First-principles data

compound & space group & system & measured & theory & remark & EA [eV] \\
\hline
Al3As2Sb & Imm2 & (010) surface, 6.2 Å film & - & HSEsol & - & 5.1 \\
ordered GeS$_{0.5}$Se$_{0.5}$ & Pmc2$_{1}$, no. 26 & two-dimensional crystal, N = 2 layers & - & vdW-DF & doubtful & 3.4 \\
Li2HfO3 & C2/c & (010) surface, 8.9 Å film & - & HSE06@PBE & - & 1.9 \\
rock-salt NaBr & Fm-3m & (001) surface, 14.8 Å film & NaBr (Fm-3m): electron affinity 0.4 eV (experimental parameter quoted from the review by Poole et al.) & PBE+D3 & - & 2.1 \\